Simulation summary

formula	symmetry	case	theory	remark	result	experimental value
Hg2Zn2SeTe3	P3m1, trigonal	-	HSE06 hybrid DFT	-	calculated largest eigenvalue gap in the neighborhood of the Fermi level 0.312 eV; calculated energy of the lowest unoccupied state relative to the highest occupied state 0.312 eV	-
Li6Nb2PO6	P1, triclinic	close pair	HSE06 hybrid DFT	-	calculated energy of the lowest unoccupied state relative to the highest occupied state 1.476 eV	-
In4GeS3	I4/mmm, tetragonal	V_In^{0} (next to 1 Ge and 5 S), 32-atom cell, from the pure elements	PET-OMAD-S (machine-learned potential)	-	E_f 0.67 eV	-
Sc2IrCoGa4	Amm2, orthorhombic	-	PET-OMat-S (machine-learned potential)	-	lowest zone-center optical phonon frequency (negative if imaginary) 81.07 cm⁻¹	-
Hf4AuZnN2	P-6m2, hexagonal	-	r²SCAN+SOC	doubtful: it includes the strain energy of another functional's geometry	formation energy per atom -1.11 eV per atom	-
Ti3Ru2	P4/mmm	-	MACE-MPA-0 (machine-learned potential)	-	formation energy per atom -0.62 eV per atom	-
Sr2CaIn2As4(110) surface	C2/m, monoclinic	8.1 Å film	HISS	-	calculated Eg 0.74 eV	-
TaNbVC2	R3m, rhombohedral	-	r²SCAN+SOC	-	DOS within ~0.4 eV of EF 0.459 states/eV per atom	-
Ga4Al2NP5	P3m1, trigonal	V_Al^{0} (site 2 of 2), 36-atom cell	r2SCAN meta-GGA	-	maximum spin magnetic moment on a single atom 0.374 Bohr magnetons	-
Sr2SbSnP	P21/m	(010) surface, 17.6 Å film	HSE06 hybrid DFT	-	EA 3.30 eV	-
L12 AuCu3	Pm-3m	Nb substituting for Cu, 1 in 24	r²SCAN+SOC	-	DOS within ~0.4 eV of EF 0.385 states/eV per atom	-
Eu2PBr	R-3m	-	DFT (PBEsol)	-	DOS within ~0.4 eV of EF 3.315 states/eV per atom; spin polarization near the Fermi level 96.45 %; maximum spin magnetic moment on a single atom 6.561 Bohr magnetons	-
ZrTiMo2Si4	Pmm2	neutral O interstitial, 32-atom cell, from the pure elements	DFT (PBEsol)	-	E_f -3.33 eV	-
A15 V3Ir	Pm-3n, cubic	Pb_V, 1 in 24	r2SCAN meta-GGA	-	substitutional energy 2.86 eV	-
aluminium niobate(010) surface	P2_12_12, orthorhombic	4.9 Å film	HSEsol	-	calculated Eg 4.13 eV	-
V4W5	C2/m, monoclinic	-	r²SCAN+SOC	-	DOS within ~0.2 eV of EF 0.690 states/eV per atom	-
OsRuP4	P2/m	(110) surface, 5.0 Å film	HSEsol+SOC	-	EA 4.50 eV	-
Y6RuIn2	P31m, trigonal	Gd_Y (14-fold site), 1 in 18	r2SCAN meta-GGA	-	DOS within ~0.4 eV of EF 0.924 states/eV per atom; spin polarization near the Fermi level 3.30 %; total spin moment per cell 8.447 Bohr magnetons; maximum spin magnetic moment on a single atom 7.036 Bohr magnetons	-
TaCo2Ni	P4/mmm, tetragonal	V_Ta^{0}, 32-atom cell, from the pure elements	BEEF-vdW	doubtful: it includes the strain energy of another functional's geometry	E_f 3.31 eV	-
PrMn2Ge2	I4/mmm, tetragonal	-	HSE06 hybrid DFT	-	calculated Eg 0.00 eV	-
VPtSe3Te	Pm, monoclinic	2D sheet, 1 layer	HSE06+D3(BJ)	-	magnetization M 0.17 μ_B/atom	-
HfRh4Zn2Ga	P4/mmm	-	r2SCAN meta-GGA	-	cell parameter a 4.294 Å; lattice constant c 6.159 Å	-
ZrTiAs2	P6_3mc, hexagonal	-	PET-MAD-S 1.6 (machine-learned potential)	-	C44 106.7 GPa; ν (Hill average) 0.236; longitudinal wave velocity of the polycrystalline aggregate 5.619 km/s; transverse acoustic velocity vT in polycrystalline form 3.302 km/s; Debye temperature from elastic constants 408.7 K	-
W2S3Te	C2/m, monoclinic	2D sheet, 1 layer	r²SCAN+D3(BJ)	-	electron band mass 0.43 m₀	-
SrS6	C2/c	-	TPSSh	-	calculated Eg 2.47 eV	-
GaAl2Sb3	P2, monoclinic	Sn_Al (site 1 of 3), 1 in 8	r2SCAN meta-GGA	-	cell parameter a 6.227 Å; b lattice parameter 6.233 Å; lattice constant c 9.790 Å; mean dopant–neighbour distance over the 4 closest atoms 2.856 Å; change in average atomic volume 2.674 %	-
GeSi8C3	Pmm2	-	WC	-	DOS within ~0.4 eV of EF 0.118 states/eV per atom	-
SrZn2P2(101) surface	I4/mmm, tetragonal	11.2 Å film	HSE06 hybrid DFT	-	calculated lowest direct bandgap 1.752 eV	bulk SrZn2P2 (P-3m1): smallest direct gap 1.89 eV (powder, diffuse reflectance)
HgBiAs	-	(11-20)-cut slab, about 8 Å thick	r2SCAN meta-GGA	-	EA 3.65 eV	-
Co5Cu2	P3m1, trigonal	Pt_Co (site 10 of 10), 3.33% Pt	DFT (PBEsol)	-	cell parameter a 2.476 Å; lattice constant c 28.44 Å; mean dopant–neighbour distance over the 12 closest atoms 2.534 Å; change in average atomic volume 1.229 %	-
Ba2CrNbO6	Fm-3m, cubic	-	HSE06 hybrid DFT	not the ground state	calculated largest eigenvalue gap in the neighborhood of the Fermi level 3.417 eV; calculated energy of the lowest unoccupied state relative to the highest occupied state 3.417 eV; maximum spin magnetic moment on a single atom 2.601 Bohr magnetons	-
Mg2CdZn2Se5	I-4m2, tetragonal	-	r²SCAN-L	-	orientationally averaged effective hole mass (harmonic average) 0.449 m₀	-